compound & symmetry & case & experiment & functional & remark & result \\
\hline
TiWTaC3 & P3m1 & - & - & r2SCAN+SOC & - & average DOS within approximately ±0.2 eV of the Fermi level 0.350 states/eV per atom \\
AcCsTe2 & R-3m, rhombohedral & - & - & r²SCAN & - & volume per atom 46.7 Å^3/atom \\
VBaSbO6 & P312, trigonal & - & - & MS1 & - & calculated band gap E_g 2.02 eV \\
AuNiZn4 & P4/mmm, tetragonal & - & - & r²SCAN & - & calculated band gap E_g 0.00 eV \\
NbAlPb2O6 & Fm-3m, cubic & - & - & N12-SX & - & volume per atom 12.0 Å^3/atom \\
Ta2V3Mn & R-3m & - & - & PBEsol & - & volume per atom 14.1 Å^3/atom \\
ordered PbS0.25Se0.5Te0.25 & Cmmm, orthorhombic & - & - & HSE06 & - & calculated smallest valence-to-conduction band gap at the same k-point 0.737 eV \\
ordered SnS0.8Se0.2 & I4/mmm, tetragonal & - & - & PBEsol & - & lowest optical-branch frequency at the BZ center (negative for an imaginary mode) 23.49 1/cm \\
CrRh2 & P63/mmc & - & - & PBEsol+SOC & - & average DOS within approximately ±0.2 eV of the Fermi level 0.802 states/eV per atom \\
ScPO4 & Cmmm & - & ScPO4 (I41/amd): band gap = 7.2 eV & HSEsol & - & calculated band gap E_g 2.92 eV \\
PdTeO3 & P21/m & -1% biaxial strain in the (001) plane & - & rVV10 & - & volume per atom 15.5 Å^3/atom \\
CdZnPt2Sr & I-4m2, tetragonal & lattice parameters set to SrPt2ZnIn values & - & PBEsol+SOC & - & average DOS within approximately ±0.2 eV of the Fermi level 0.410 states/eV per atom \\
PtIrMoW & Pmmm, orthorhombic & - & - & SevenNet-l3i5 (machine-learned potential) & - & volume per atom 15.4 Å^3/atom \\
MoLi2NaF6 & R-3, rhombohedral & +3% uniaxial strain parallel to [0001] & - & LC-ωPBE & - & largest single-site spin moment (m_max) 2.041 μ_B; ΔE vs. the undeformed cell 2.888 meV/atom; applied uniaxial stress (σ > 0 for tension) 2.585 GPa \\
alpha-Ti & P63/mmc & - & volume = 17.64 Å³/atom (diffraction) & PET-OMAD-S (machine-learned potential) & - & volume per atom 16.7 Å^3/atom \\
Ti2HfN2 & Immm, orthorhombic & at p = 7.5 GPa & - & PBEsol+DMFT & - & calculated band gap E_g 0.00 eV \\
full-Heusler AlCo2Mn & - & (111) in-plane biaxial strain of +2.4% & unstrained AlCo2Mn (Fm-3m): a = 5.756 Å & r²SCAN & - & lattice parameter a 5.737 Å; mass per unit volume 7.032 g cm⁻³; mean nearest-neighbour distance 2.431 Å; min. Al–1NN distance 2.431 Å; largest Al–ligand distance in the first coordination shell 2.502 Å; perpendicular strain ε_⊥ along the (111) normal -0.814 % \\
Bi2In2Se5 & P-3m1, trigonal & -4.5% biaxial strain in (0001), no Poisson relaxation & - & BEEF-vdW & - & lowest optical-branch frequency at the BZ center (negative for an imaginary mode) -49.51 1/cm \\
ordered Cd0.25Zn0.75Se0.75Te0.25 & P3m1, trigonal & - & - & PBEsol & - & volume per atom 25.1 Å^3/atom \\
HgNiF6 & R-3, rhombohedral & - & - & PET-OMat-S (machine-learned potential) & - & G_Hill 6.79 GPa; polycrystalline Young's modulus (Hill) 18.73 GPa; elastic stiffness constant C11 32.43 GPa; elastic stiffness constant C12 15.23 GPa; elastic stiffness constant C13 25.17 GPa; elastic stiffness constant C33 54.77 GPa \\
CdZnGe2Sb4 & I-4 & on the lattice of CdZnSn2Sb4 & - & SevenNet-l3i5 (machine-learned potential) & - & lowest optical-branch frequency at the BZ center (negative for an imaginary mode) 42.40 1/cm \\
TiCu2Li2S4 & I-42m, tetragonal & - & - & PBEsol & - & static dielectric constant 8.0 \\
Na6B2AsP3 & R3, rhombohedral & - & - & r²SCAN & - & lowest optical-branch frequency at the BZ center (negative for an imaginary mode) 80.94 1/cm; mean electronic dielectric constant ε_∞ 4.913; directionally averaged long-wavelength refractive index 2.217; birefringence Δn (n_e − n_o) 0.659 \\
BiMnLaO6 & P312, trigonal & - & - & PBEsol & not the ground state & volume per atom 13.7 Å^3/atom \\